DFT results

## wurtzite AlP [P63mc], -1% uniaxial strain along [1-100]
PBEsol results
strain energy Es: 0.783 meV per atom
uniaxial tensile stress (negative in compression): -1.220 GPa

## Na₄MgCu [I422, tetragonal]
PET-OMAD-S (machine-learned potential) results
E_form: 0.17 eV per atom

## ordered CdS₀.₅Se₀.₅ [C2/m, monoclinic], -1.5% biaxial strain parallel to (100)
PET-OMat-S (machine-learned potential) results
volume per atom: 21.9 Å^3/atom

## PdSeO4 [C2/c]
PBE results
CBM effective mass: 1.70 m_e

## ordered Ta₀.₅Nb₀.₅Mo [P2/m, monoclinic]
PBE results
E_form: -0.09 eV per atom

## InAl₂P₂As [I4̄m2, tetragonal]
GFN1-xTB (tight binding) results
remark: without LO-TO splitting
highest Γ-point phonon frequency: 389 1/cm

## HfAu2 [I4/mmm]
PBEsol results
E_form: -0.62 eV per atom

## InAl₂As₃ [P3m1, trigonal]
PET-MAD-S 1.6 (machine-learned potential) results
Hill shear modulus: 33.72 GPa
Hill-averaged Young's modulus: 85.95 GPa
elastic constant C11: 113.9 GPa
elastic constant C12: 41.06 GPa
elastic constant C13: 33.86 GPa
elastic constant C33: 126.2 GPa

## InGaAl₂Sb₄ [P4̄m2, tetragonal]
PBE results
compression modulus: 45 GPa

## Sn₂ZrTiO₆ [Pmm2, orthorhombic], same cell size and shape as Pb₂ZrTiO₆
r²SCAN results
remark: doubtful: the result may have an error that comes from the set-up or the analysis
CBM effective mass: 0.53 m_e

## CdI2-type vanadium ditelluride
vdW-DF-C09 results
volume per atom: 24.9 Å^3/atom
experiment: VTe2 (C2/m): volume 24.47 Å³/atom (diffraction)

## SnGa₂Te₄ [I4̄m2, tetragonal], at p = 4 GPa
PBE results
volume per atom: 27.6 Å^3/atom